Calculated properties

| Formula | Symmetry | Case | Method | Remark | Result | experimental value |
|---|---|---|---|---|---|---|
| YCsSe$_{2}$ | R$\bar{3}$m | - | r2SCAN | - | V/N 32.6 Å³ per atom | - |
| Cu$_{3}$PSe$_{2}$S$_{2}$ | Pmn2$_{1}$ | (2 1 0) face | r2SCAN | - | surface energy 0.32 J m⁻² | - |
| HfAl4C4 | P-3m1 | interstitial Cu | r2SCAN | - | binding energy E$_{b}$ of one inserted Cu atom -1.80 eV; partial atomic volume of a single added Cu atom 7.8 Å^3; change in total magnetic moment of the cell on adding one Cu atom 0.00 μ_B | - |
| V$_{2}$MgO$_{5}$ | Cmcm | - | r2SCAN+U | - | V/N 12.6 Å³ per atom | - |
| TiCu$_{7}$Y$_{24}$O$_{48}$ | P1 | - | r2SCAN+U | the magnetic order is undecided | magnetic moment 0.01 μB/atom | - |
| Zn$_{2}$Ca$_{3}$Li$_{2}$P$_{4}$ | C2/m | - | HSE06 | - | calculated direct band gap 1.79 eV | - |
| Ga$_{3}$Y$_{10}$Si$_{3}$ | P$\bar{6}$2m | - | r2SCAN+rVV10 | - | magnetic moment 0.02 μB/atom | - |
| BaCuBr3 | Pnma | - | r2SCAN+rVV10 | - | magnetic moment 0.00 μB/atom | - |
| AlYTeO$_{6}$ | P$\bar{3}$1c | - | r2SCAN | - | V/N 11.8 Å³ per atom | - |
| BaCa$_{6}$O$_{17}$P$_{4}$ | R$\bar{3}$m | - | r2SCAN | - | density 3.54 g/cc; decomposition energy (negative if stable) -22 meV per atom; E$_{coh}$ per atom 5.88 eV per atom | - |
| AlCo$_{2}$Si$_{2}$ | P$\bar{3}$m1 | F interstitial defect (F$_\text{i}$) | r2SCAN | - | binding energy E$_{b}$ of one inserted F atom 0.52 eV; partial atomic volume of a single added F atom 9.0 Å^3; change in total magnetic moment of the cell on adding one F atom 0.53 μ_B | - |
| Co9Ge4B2 | I-42m | interstitial C | r2SCAN | - | binding energy E$_{b}$ of one inserted C atom -2.08 eV; partial atomic volume of a single added C atom 7.4 Å^3; change in total magnetic moment of the cell on adding one C atom 1.28 μ_B | - |
| MoW | Fd$\bar{3}$m | dilute-limit Te incorporation | r2SCAN | - | tellurium heat of solution 2.18 eV; solution energy of Te at the solubility limit 2.71 eV; ΔV per Te atom 3.4 Å^3 | - |
| Al$_{2}$Lu$_{4}$O$_{9}$ | P2$_{1}$/c | - | PBE0 | - | V/N 13.0 Å³ per atom | - |
| rock-salt TiC | Fm-3m | - | r2SCAN | - | density 4.91 g/cc; decomposition energy (negative if stable) -48 meV per atom; E$_{coh}$ per atom 7.13 eV per atom; total DOS at the Fermi energy 0.12 per eV per atom | density = 4.94 g/cm³ (cubic, single crystal, 298 K), cohesive energy = 7.15 eV per atom (NaCl type) |
| Hg$_{3}$Tl$_{2}$Te$_{4}$ | C2/c | - | r2SCAN+rVV10 | - | V/N 32.4 Å³ per atom | volume = 31.42 Å³/atom (293 K, diffraction) |
| Al$_{2}$Zn$_{3}$Te$_{6}$ | R3 | - | r2SCAN | - | density 5.04 g/cc; decomposition energy (negative if stable) 18 meV per atom; E$_{coh}$ per atom 2.85 eV per atom | - |
| Cd$_{3}$HgSe$_{4}$ | P$\bar{4}$m2 | - | PBEsol | - | V/N 28.3 Å³ per atom | - |
| Pt$_{4}$Pd$_{3}$Ta | I4/mmm | (0 0 1) face | the study of adsorption in the RPA (on RPBE's orbitals and structures) | - | RPA site-preference energy of CO (top minus best other site) 0.35 eV | - |
| PtMn | P4/mmm | - | r2SCAN | - | G 95 GPa; Young's modulus of elasticity 242 GPa | - |
| Ta$_{5}$Se$_{2}$ | I4/mmm | - | vdW-DF3-opt2 | - | density 13.49 g/cc; decomposition energy (negative if stable) 3 meV per atom; total DOS at the Fermi energy 0.63 per eV per atom | - |
| Ir$_{3}$NiSi$_{2}$ | P$\bar{4}$m2 | He interstitial defect (He$_\text{i}$) | r2SCAN | - | change in total magnetic moment of the cell on adding one He atom 0.00 μ_B | - |
| Sn$_{2}$ZrS$_{4}$ | Pbam | - | HSE06 | - | calculated energy band gap 1.48 eV | - |
| GeSiTe$_{3}$ | P2$_{1}$/c | - | HSE06 | - | calculated direct band gap 1.65 eV | - |